DFT results

Compound  Space group  System  Method  Remark  Result  measured
rhombohedral CuGaSr2  R3m, rhombohedral  Ca_{Sr} center (site 1 of 2), 1 in 14  HSE06  -  DOS within ~0.4 eV of EF 0.628 states/eV per atom  -
Ir4Zn5  -  (110)-oriented slab, about 11 Å thick ({100} on the underlying cubic axes), with Cd for the outermost Zn  HSE06  -  workfunction 4.8 eV  -
Nb2WSi6  C222  -  rev-vdW-DF2  -  DOS within ~0.4 eV of EF 0.298 states/eV per atom  -
monoclinic Al2V5 (001) surface  C2/m, monoclinic  6.6 Å film  r²SCAN-L  -  workfunction 3.5 eV  -
MnP-type MoAs  Pnma  -  PBEsol  -  Debye characteristic temperature from elastic data 423.0 K  -
tetragonal Ag7Cu3  P4/mmm, tetragonal  -  r²SCAN  -  cell length a 2.880 Å; cell parameter along the c axis 18.73 Å; density 10.10 g/cm³; average nearest-neighbor distance ⟨dNN⟩ 2.715 Å; smallest interatomic separation 2.458 Å  -
monoclinic Ir6Sc5Sn  C2/m, monoclinic  Nb_{Sc} center (site 2 of 3), 1 in 10  HSE06  -  substitution energy E_sub 1.5 eV  -
monoclinic PtSi2Y  P21/m, monoclinic  neutral V_{Si} center (4-fold site), 32-atom cell  SCAN+rVV10  -  DOS within ~0.4 eV of EF 0.365 states/eV per atom  -
tetragonal Cs3O4Pt (100) surface  I4/mmm, tetragonal  13.5 Å film  PBEsol  -  DOS within ~0.2 eV of EF 1.419 states/eV per atom  -
trigonal AlCoFe  P3m1, trigonal  -  HSE06  -  DOS within ~0.4 eV of EF 0.398 states/eV per atom; spin polarization near the Fermi level -36.37 %; max. atomic spin moment ms 3.108 μB  -
hexagonal Ag3CaGa2  P6/mmm, hexagonal  neutral N_{i} center, 36-atom cell, from the pure elements  PBEsol  -  energy of formation 0.4 eV  -
monoclinic Hf2Ni2Zn3 (100) surface  C2/m, monoclinic  12.3 Å film  PBEsol  -  workfunction 3.9 eV  -
FeSi-type AlPt  -  vanadium on the Al site, 1 in 32  HISS  doubtful: the cell isn't fully relaxed  DOS within ~0.4 eV of EF 0.119 states/eV per atom  -
Al4P2BiAs  I-4  -  PET-MAD-S 1.6 (machine-learned potential)  -  Hill shear modulus 38.40 GPa; Young's modulus E in the Hill approximation 96.25 GPa; ω_max(Γ) of the simulation cell 411.2 cm^-1; mixing energy relative to Al2PBi and Al2PAs in the I-42d structure 28.21 meV atom⁻¹; Poisson's ratio (Voigt–Reuss–Hill average) 0.253; polycrystalline P-wave velocity 5.400 km/s  -
monoclinic As2PbTe4  Cm, monoclinic  -  rev-vdW-DF2  -  volume 30 Å^3/atom  -
monoclinic Al2AsBiGe2Sr4  Pm, monoclinic  -  r²SCAN  doubtful: the cell and its end members may not have kept one structure  mixing energy relative to Sr2AlGeAs and Sr2AlGeBi in the P21/m structure 67.36 meV atom⁻¹  -
tetragonal PtRh2  I4/mmm, tetragonal  neutral Pt_{Rh} center, 27-atom cell  HSEsol  -  DOS within ~0.4 eV of EF 1.064 states/eV per atom  -
orthorhombic titanium(III) oxide chloride (TiOCl)  Pmmn, orthorhombic  -  rev-vdW-DF2  -  volume 16 Å^3/atom  volume = 17.06 Å³/atom (diffraction)
triclinic AsIn3Te4Zn  P1, triclinic  Cu_{Zn} center, 1 in 4  PBEsol  -  calculated largest energy gap near the Fermi level 0.517 eV; calculated E_gap (HOMO-LUMO) 0.000 eV  -
orthorhombic BaIn2Ir (001) surface  Cmcm, orthorhombic  12.1 Å film  HSE03+SOC  -  calculated electronic band gap 0.0 eV  -
rhombohedral Ga2PdSr (10-10) surface  R-3m, rhombohedral  9.9 Å film  SevenNet-0 (machine-learned potential)  -  surface energy 0.8 J/m2  -
Ga2SnI6  R3  sheet, 1 layer  rVV10  -  heat of formation -0.7 eV per atom  -
tetragonal CuGaHg2Te4  I-42m, tetragonal  Pb_{Cu} center, 1 in 4  HSE06  doubtful: it includes the strain energy of another functional's geometry  substitution energy E_sub 1.5 eV  -
wurtz-stannite Cu2HgS4Si  -  Cr_{Hg} center, 1 in 4  optB88-vdW  -  total magnetization of the cell 4 μB; max. atomic spin moment ms 3.817 μB  -
orthorhombic CrV5  Cmmm, orthorhombic  -  PET-OMat-S (machine-learned potential)  without LO-TO splitting  ω_max(Γ) 285 cm^-1  -
rhombohedral Cu3Si2  R-3m, rhombohedral  neutral V_{Si} center, 35-atom cell  HSE06  -  DOS within ~0.4 eV of EF 0.245 states/eV per atom  -
trigonal GeSb4Se4  P-3m1, trigonal  Bi_{Ge} center, 1 in 4  HSE06  -  calculated E_gap (HOMO-LUMO) 0.000 eV  -
wolframite-type nickel tungsten oxide  -  C_{O} center (next to 2 Ni and 1 W), 1 in 16  PBEsol+DMFT  not the ground state  maximum PM-phase persistent d-shell moment 1.857 μB; largest instantaneous d-shell magnetic moment 1.901 μB  -
monoclinic N11OTa6Y3  Cm, monoclinic  far pair  PBEsol  doubtful: the reference from which the result counts may be unsound  pairwise interaction energy ΔE_int (positive = repulsive) 1.039 eV  -
FeSbSe  P21/c  (010) surface, 9.0 Å film  r²SCAN+rVV10  -  surface energy 1.2 J/m2  -
rhombohedral N8Sc3Ti5  R-3m, rhombohedral  neutral Ti_{Sc} center, 32-atom cell  LDA  -  DOS within ~0.4 eV of EF 0.376 states/eV per atom  -
tetragonal Cr2FeGaN  P4/mmm, tetragonal  neutral Fe_{Cr} center, 30-atom cell, from the pure elements  PET-OMat-S (machine-learned potential)  -  energy of formation 0.1 eV  -